DFT results

compound & symmetry & case & theory & remark & result & measured \\
\hline
Ca4Mg & P-421c & (110) surface, 14.9 Å film & vdW-DF2 & doubtful: it includes the strain energy of another functional's geometry & surface energy 0.35 J/m2 & - \\
In4GaAl2As7 & R3m & neutral antisite Al on the In sublattice (site 4 of 4), vs. pure elements, 42 atoms/cell & MS-B86bl & doubtful: it includes the strain energy of another functional's geometry & formation energy -0.79 eV & - \\
NaAg2InCl6 & R3 & In-site Sn, substitution level 1/4 & r²SCAN & - & lattice constant a 6.826 Å; lattice constant c 18.24 Å; mean distance from the doped site to its 6 nearest neighbours 2.632 Å; change in volume per atom 0.954 % & - \\
Ta4NbC4 & I4/m & C-site S, substitution level 1/16 & r2SCAN+rVV10 & - & density of states within about 0.4 eV of the Fermi level 0.333 states/eV per atom & - \\
Al2GeO5(001) surface & Cmcm & film 14.2 angstroms in thickness & r²SCAN & - & ionization energy 8.38 eV & - \\
alpha-Li2O & - & Li-site Pd, substitution level 1/32 & sX-LDA & - & calculated widest gap near the Fermi level 2.469 eV; calculated gap between filled and empty levels 1.526 eV; net spin moment of the cell 1 μB; largest spin moment on one atom 0.742 μB & undoped Li2O (Fm-3m): band gap = 8.0 eV \\
AuAg4In & P3m1 & - & PET-OMat-S (machine-learned potential) & - & lowest optical phonon at the zone centre (negative if imaginary) 32.92 cm⁻¹ & - \\
RbScO2(110) surface & I-42d & film 6.3 angstroms in thickness & r²SCAN & - & electron affinity 1.34 eV & - \\
InBiS2(010) surface & C2/m & film 7.4 angstroms in thickness & SevenNet-l3i5 (machine-learned potential) & - & surface energy 0.18 J/m2 & - \\
Ba3SrHf2Se8 & Pm & - & r²SCAN & - & mean electron effective mass 0.64 m_e & - \\
Ag4Cu3 & R3m & neutral Ag interstitial, 28 atoms per supercell & N12 & - & density of states within about 0.4 eV of the Fermi level 0.272 states/eV per atom & - \\
Rh3Cu5 & R-3m & neutral Cu vacancy (site 1 of 3), 32 atoms per supercell & r²SCAN & - & density of states within about 0.4 eV of the Fermi level 0.947 states/eV per atom & - \\
Y2SiSe & R-3m & - & PET-OMat-S (machine-learned potential) & - & lowest optical phonon at the zone centre (negative if imaginary) 128.2 cm⁻¹ & - \\
BaMg6Al2 & P4/mmm & - & r2SCAN-L & - & density of states within about 0.4 eV of the Fermi level 0.409 states/eV per atom & - \\
Cs3K2AuAs2 & R-3m & neutral interstitial Ar, 32 atoms per supercell & r²SCAN & - & calculated widest gap near the Fermi level 1.263 eV; calculated gap between filled and empty levels 1.263 eV & - \\
LaY3PtCu3 & Pmm2 & - & r²SCAN & - & volume 22.6 Å³/atom & - \\
La4CSe3(110) surface & P2/c & film 10.7 angstroms in thickness & r2SCAN+D3(BJ) & - & density of states within about 0.2 eV of the Fermi level 0.396 states/eV per atom & - \\
CaScNi2Al4 & Amm2 & Ca-site Na, substitution level 1/4 & HSE & - & density of states within about 0.4 eV of the Fermi level 0.365 states/eV per atom & - \\
Ca2MoO5 & C2 & Ca-site Cd, substitution level 1/8 & HSE & - & lattice constant a 10.55 Å; lattice constant b 4.298 Å; lattice constant c 6.431 Å; mean distance from the doped site to its 6 nearest neighbours 2.391 Å; change in volume per atom -0.524 % & - \\
Cd2Hg2SSe3 & P3m1 & - & vdW-DF2 & - & calculated gap between filled and empty levels 0.000 eV & - \\
Y3ScAg2(101) surface & P4/mmm & film 6.8 angstroms in thickness & GGA-PBEsol & - & density of states within about 0.2 eV of the Fermi level 1.345 states/eV per atom & - \\
RbTlI2 & R-3m & Cd substituting for Tl, 1 in 7 & r²SCAN & - & calculated widest gap near the Fermi level 1.792 eV; calculated gap between filled and empty levels 0.643 eV & - \\
LaSc2AlO6 & R3 & - & SevenNet-l3i5+D3(BJ) (machine-learned potential) & - & volume 11.6 Å³/atom & - \\
InBiO4 & Cmmm & O-site N (next to 2 Bi and 1 In), substitution level 1/16 & r²SCAN & - & lattice constant a 6.816 Å; lattice constant b 7.104 Å; lattice constant c 3.350 Å; mean distance from the doped site to its 3 nearest neighbours 2.221 Å; change in volume per atom 1.110 % & - \\
Ba2Ti5O9 & P4/mmm & - & LDA & - & density of states within about 0.4 eV of the Fermi level 0.357 states/eV per atom & - \\
Ti2PdCu2 & P4/nmm & (110) surface, 6.7 Å film & HSEsol & - & calculated band gap 0.00 eV & - \\
YVOSe2 & C2/m & - & r²SCAN & - & lattice constant a 11.60 Å; lattice constant b 3.681 Å; lattice constant c 8.472 Å & - \\
ordered In0.875Al0.125P & Fmm2 & neutral interstitial Li, vs. pure elements, 32 atoms/cell & GGA-PBEsol & doubtful & formation energy -0.02 eV & - \\
Zn2GaPN4 & I-4 & - & GGA-PBEsol & - & lattice constant a 4.458 Å; lattice constant c 8.495 Å; density 5.654 g/cm³; mean distance to the nearest neighbour 1.787 Å; shortest distance between two atoms 1.663 Å & - \\
Ga6P5As(10-10) surface & P31m & film 11.6 angstroms in thickness & PET-MAD-S 1.6+D3(BJ) (machine-learned potential) & - & surface energy 0.94 J/m2 & - \\
BaAs2P & C2/m & - & GGA-PBEsol & - & shear modulus (Hill average) 23.25 GPa; Young's modulus (Hill average) 59.09 GPa; Poisson's ratio (Hill average) 0.271; longitudinal speed of sound in a polycrystal 3.806 km/s; transverse speed of sound in a polycrystal 2.133 km/s & - \\
In3SbTe2(100) surface & Immm & film 8.6 angstroms in thickness & MACE-MPA-0 (machine-learned potential) & - & surface energy 0.21 J/m2 & - \\